Computed values

monoclinic Mg1 O4 Zn3 [Cm, monoclinic], ε = +3% along [001], all other strain components zero by PBE -> total energy per atom referenced to zero strain 6.071 meV atom⁻¹, stress along the uniaxial loading direction (positive for tension) 5.456 GPa
monoclinic Pt1 S4 Sn1 [P2/m, monoclinic] by rev-vdW-DF2 -> volume 20.9 Å3/atom
FeNi [Pm-3m], on the lattice of FePd by PBE -> net magnetic moment μ 1.87 μB/atom; vs experimental value: unstrained FeNi (alloy, Fm-3m): saturation moment per atom 1.64 μB (magnetic induction)
CrNbCN [R3m], on the lattice of TiNbCN by PBE (remark: doubtful) -> electronic density of states near the Fermi level (within about 0.2 eV) 0.278 states/eV per atom, spin polarization P close to the Fermi level -46.17 %
monoclinic Ag1 Ta3 W4 [Pm, monoclinic], ε = +1% along [010], all other strain components zero by PBE -> mean nearest-neighbor separation 2.745 Å, distance from tungsten to the closest atom in its first coordination shell 2.697 Å, maximum first-shell bond length around tungsten 3.344 Å
rhombohedral Co1 Ni1 Si2 V2 [R3m, rhombohedral] by PET-OMat-S (machine-learned potential) -> volume 13.4 Å3/atom
orthorhombic Al2 O6 Pb1 Ti1 [Imm2, orthorhombic] by MACE-MPA-0+D3(BJ) (machine-learned potential) -> ΔH_f -2.67 eV per atom
monoclinic Cu3 Ni3 Sn2 [Pm, monoclinic], at 2.5 gigapascals by PBEsol -> a-axis lattice constant 4.577 Å, cell length b 4.235 Å, cell length c 5.298 Å, calculated density 9.768 g cm⁻³, mean nearest-neighbor separation 2.550 Å, distance from tin to the closest atom in its first coordination shell 2.606 Å
cubic Au4 Ga3 In5 [P4̄3m, cubic] by PBEsol -> ΔH_f -0.22 eV per atom
RbPbI2Br [Pmmm] by PET-MAD-S 1.6 (machine-learned potential) -> volume 44.7 Å3/atom
B1 calcium telluride by LAK -> volume 33.4 Å3/atom; vs experimental value: volume 31.93 Å³/atom (diffraction)
double perovskite Cs₂AgInF₆ by MACE-MPA-0 (machine-learned potential) -> isotropic aggregate V_P 3.059 km/s, S-wave velocity of the polycrystalline material 1.325 km/s, Debye characteristic temperature from elastic data 164.6 K